RPBE run on BaCaTi2O6 (#123) finished: calculated energy band gap = 1.80 eV
PBE+D3(BJ) run on In2GaAl2N5 (R3m), +2.4% biaxial strain in the (0001) plane, other dimensions held finished: calculated energy band gap = 0.82 eV
PBEsol run on SiMo4Ge7 (#6), +1% biaxial strain in the (001) plane, other dimensions held finished: calculated energy band gap = 0.00 eV
LDA run on ScAlN2 (P4/mmm), -2% biaxial strain in the (110) plane finished: calculated energy band gap = 0.53 eV
HSE06@PBE run on AlBN2 (#160), -1% biaxial strain in the (0001) plane finished: calculated energy band gap = 4.48 eV
GW (G₀W₀@PBE) run on LiGaS2 (#164), -3% biaxial strain in the (0001) plane finished: calculated energy band gap = 2.26 eV; vs expt.: unstrained LiGaS2 (orthorhombic Pna21): band gap = 4.15 eV (single crystal, optical absorption)
PBEsol run on NaLaHf2O6 (#38), at 2 GPa finished: calculated energy band gap = 3.74 eV
PBE run on LuYNi4Si4 (#12), -1.5% biaxial strain in the (001) plane finished: calculated energy band gap = 0.00 eV
AM05 run on chalcopyrite AgInSe2 (#122) finished: calculated energy band gap = 0.00 eV; vs expt.: band gap = 1.24 eV (chalcopyrite, direct)
r²SCAN+D3(BJ) run on AlB4N3As2 (Cm), at 4 GPa finished: calculated energy band gap = 0.32 eV
PBE run on alpha-Si3N4, +0.8% uniaxial strain along [11-20] finished: calculated energy band gap = 4.56 eV; vs expt.: unstrained Si3N4 (P31c): optical gap = 5.6 eV (powder, diffuse reflectance edge)
HSE06 run on SnSiO4 (P2), +1.6% biaxial strain in the (100) plane finished: calculated energy band gap = 3.99 eV
r2SCAN run on Cs2ScTa2O8 (P4/mmm), on the lattice of Cs2LaTa2O8 finished: calculated energy band gap = 0.00 eV
GW (G₀W₀@PBE) run on GeZrO4 (#115) finished: calculated energy band gap = 2.01 eV
PBE0 run on Sc5Al3N8 (R-3m), at 8 GPa finished: calculated energy band gap = 2.10 eV
PBE0@PBE run on B2NP (#187) finished: calculated energy band gap = 1.26 eV